GGA-PBE run on δ-MoN in P6₃mc, +2% biaxial strain in the (0001) plane finished: a-axis lattice constant = 5.858 Å, lattice parameter c = 5.590 Å, calculated density = 8.791 g/cm³, nearest-neighbor distance averaged over all atoms = 2.154 Å, minimum first-shell distance around Mo = 2.142 Å, maximum first-shell Mo–neighbour separation r_max = 2.240 Å [experiment: unstrained MoN (hexagonal, N superlattice, P63mc): a = 5.725, c = 5.608 Å; unstrained MoN (phase not stated): density 9180 kg/m³]
GGA-PBE run on Ca1 Ga1 Ge1 H1 in P3m1 finished: a-axis lattice constant = 4.165 Å, calculated density = 4.210 g/cm³ [experiment: a = 4.151, c = 4.8 Å (diffraction)]
GGA-PBEsol run on Al1 In3 O6 in R3, -0.8% biaxial strain in the (0001) plane finished: a-axis lattice constant = 5.294 Å, lattice parameter c = 14.17 Å, calculated density = 6.768 g/cm³, nearest-neighbor distance averaged over all atoms = 1.989 Å, minimum first-shell distance around In = 2.099 Å, maximum first-shell In–neighbour separation r_max = 2.272 Å
GGA-PBEsol run on Mn2 O1 Se1 in R3̄m, at 15 GPa finished: a-axis lattice constant = 3.184 Å, lattice parameter c = 16.10 Å, calculated density = 7.217 g/cm³, nearest-neighbor distance averaged over all atoms = 2.199 Å, minimum first-shell distance around O = 2.107 Å, maximum first-shell O–neighbour separation r_max = 2.107 Å
GGA-PBEsol run on VFeSb in F-43m finished: a-axis lattice constant = 5.722 Å, calculated density = 8.102 g/cm³, nearest-neighbor distance averaged over all atoms = 2.478 Å [experiment: a = 5.826 Å (polycrystal, 300 K, powder XRD)]
GGA-PBEsol run on Hf1 S2 Ta1 Te2, ultrathin sheet finished: a-axis lattice constant = 3.542 Å, lattice parameter b = 6.229 Å, nearest-neighbor distance averaged over all atoms = 2.589 Å, thickness between the outermost atoms = 3.877 Å
GGA-PBEsol run on theta-TaN, +0.5% biaxial strain in the (0001) plane finished: a-axis lattice constant = 2.939 Å, lattice parameter c = 2.865 Å, calculated density = 15.11 g/cm³, nearest-neighbor distance averaged over all atoms = 2.221 Å, minimum first-shell distance around N = 2.221 Å, maximum first-shell N–neighbour separation r_max = 2.221 Å [experiment: unstrained TaN (P-6m2): a = 2.934, c = 2.883 Å (powder XRD refinement); unstrained TaN (phase not stated): density 14.1 g/cm³ (X-ray density)]
GGA-PBEsol run on Al1 As4 Ga3 in Pm, -2% biaxial strain in the (001) plane finished: a-axis lattice constant = 6.801 Å, lattice parameter b = 3.935 Å, lattice parameter c = 13.33 Å, calculated density = 4.989 g/cm³, nearest-neighbor distance averaged over all atoms = 2.428 Å, minimum first-shell distance around Ga = 2.428 Å
GGA-PBE run on Cl1 F3 Mg2 in R3m, at 2 GPa finished: a-axis lattice constant = 3.351 Å, lattice parameter c = 24.29 Å, calculated density = 2.974 g/cm³, nearest-neighbor distance averaged over all atoms = 2.143 Å, Mg-site bond distance averaged over the first neighbor shell = 2.148 Å
GGA-PBE run on Ga1 Hg2 Ni3 in P4/mmm, +1.5% uniaxial strain along [110] finished: a-axis lattice constant = 3.008 Å, lattice parameter c = 9.783 Å, calculated density = 12.14 g/cm³, nearest-neighbor distance averaged over all atoms = 2.610 Å, minimum first-shell distance around Ga = 2.488 Å, maximum first-shell Ga–neighbour separation r_max = 2.515 Å
GGA-PBEsol run on Ba1 Cu3 H2 O10 V2 in C2/m, +2% biaxial strain in the (010) plane finished: a-axis lattice constant = 10.39 Å, lattice parameter b = 5.835 Å, lattice parameter c = 7.944 Å, calculated density = 4.668 g/cm³, nearest-neighbor distance averaged over all atoms = 1.636 Å, minimum first-shell distance around Cu = 1.904 Å [experiment: Ba1 Cu3 H2 O10 V2 (C2/m): a = 10.273, b = 5.907, c = 7.721 Å (powder X-ray diffraction, on the paper's own axes); unstrained Ba1 Cu3 H2 O10 V2 (vesignieite): density 4.682 g/cm³ (single crystal, calculated specific gravity, X-ray cell)]
rVV10 run on Ge2 Sc2 Te5 in P3̄m1 finished: a-axis lattice constant = 4.235 Å, lattice parameter c = 17.25 Å, calculated density = 5.414 g/cm³, nearest-neighbor distance averaged over all atoms = 2.957 Å
GGA-PBE run on Fe9 Lu2 Ni3 Sb7 in P6̄ finished: a-axis lattice constant = 9.725 Å, lattice parameter c = 4.321 Å
r2SCAN+D3(BJ) run on Ga4 S1 Se3 in P3m1, -4.5% biaxial strain in the (0001) plane finished: a-axis lattice constant = 3.543 Å, lattice parameter c = 32.59 Å, calculated density = 5.135 g/cm³, nearest-neighbor distance averaged over all atoms = 2.379 Å, minimum first-shell distance around Se = 2.399 Å, maximum first-shell Se–neighbour separation r_max = 2.400 Å
GGA-PBEsol run on Sb2 Sn1 Te4, ultrathin sheet finished: a-axis lattice constant = 4.293 Å, nearest-neighbor distance averaged over all atoms = 3.039 Å, thickness between the outermost atoms = 11.01 Å
GGA-PBE run on Ir1 Li2 O6 Os1 in R3̄, -2% biaxial strain in the (0001) plane finished: a-axis lattice constant = 5.025 Å, lattice parameter c = 13.54 Å, calculated density = 8.284 g/cm³, nearest-neighbor distance averaged over all atoms = 1.900 Å, minimum first-shell distance around Os = 1.930 Å, maximum first-shell Os–neighbour separation r_max = 1.930 Å
PBE+D3(BJ) run on Al1 Au1 Se2 in Pmn2₁, +1.2% uniaxial strain along [100] finished: a-axis lattice constant = 3.974 Å, lattice parameter b = 10.76 Å, lattice parameter c = 4.354 Å, calculated density = 6.815 g/cm³, nearest-neighbor distance averaged over all atoms = 2.457 Å, minimum first-shell distance around Se = 2.381 Å
GGA-PBE run on o-HfO₂ in Pca2₁, -1% biaxial strain in the (001) plane finished: a-axis lattice constant = 5.215 Å, lattice parameter b = 4.997 Å, lattice parameter c = 5.110 Å, calculated density = 10.50 g/cm³, nearest-neighbor distance averaged over all atoms = 2.061 Å, minimum first-shell distance around Hf = 2.031 Å [experiment: unstrained HfO2 (phase not stated): density 10.2 g/cm³]
GGA-PBEsol run on Hg1 S2 Zn1 in P3m1 finished: a-axis lattice constant = 3.948 Å, lattice parameter c = 6.578 Å, calculated density = 6.173 g/cm³, nearest-neighbor distance averaged over all atoms = 2.378 Å, minimum first-shell distance around S = 2.311 Å, maximum first-shell S–neighbour separation r_max = 2.518 Å
GGA-PBE run on willemite-II Si₃N₄, at 10 GPa finished: a-axis lattice constant = 6.408 Å, calculated density = 3.541 g/cm³, nearest-neighbor distance averaged over all atoms = 1.735 Å, minimum first-shell distance around N = 1.735 Å, maximum first-shell N–neighbour separation r_max = 1.735 Å, ΔV/V = -3.641 % [experiment: Si3N4 (hexagonal) at ambient pressure: density 3.2 g/cm³ (293 K)]
LDA run on Au3 Sn1 in P6̄m2 finished: a-axis lattice constant = 3.007 Å, lattice parameter c = 9.459 Å, calculated density = 15.91 g/cm³, nearest-neighbor distance averaged over all atoms = 2.895 Å
GGA-PBE run on In2Ga2AlN5 in C2221, -1% uniaxial strain along [010] finished: a-axis lattice constant = 4.718 Å, lattice parameter b = 23.50 Å, lattice parameter c = 4.718 Å, calculated density = 5.918 g/cm³, nearest-neighbor distance averaged over all atoms = 2.005 Å, minimum first-shell distance around N = 1.920 Å
PBE+D3(BJ) run on VReS2Te2 in P-6m2, +1% biaxial strain in the (0001) plane finished: a-axis lattice constant = 3.293 Å, lattice parameter c = 12.18 Å, calculated density = 8.075 g/cm³, nearest-neighbor distance averaged over all atoms = 2.541 Å, minimum first-shell distance around V = 2.373 Å, maximum first-shell V–neighbour separation r_max = 2.373 Å
GGA-PBE run on gamma′-Fe₂Ni₂N, +1.2% biaxial strain in the (001) plane finished: a-axis lattice constant = 3.799 Å, lattice parameter c = 3.770 Å, calculated density = 7.420 g/cm³, nearest-neighbor distance averaged over all atoms = 2.049 Å, minimum first-shell distance around Fe = 1.885 Å, maximum first-shell Fe–neighbour separation r_max = 2.686 Å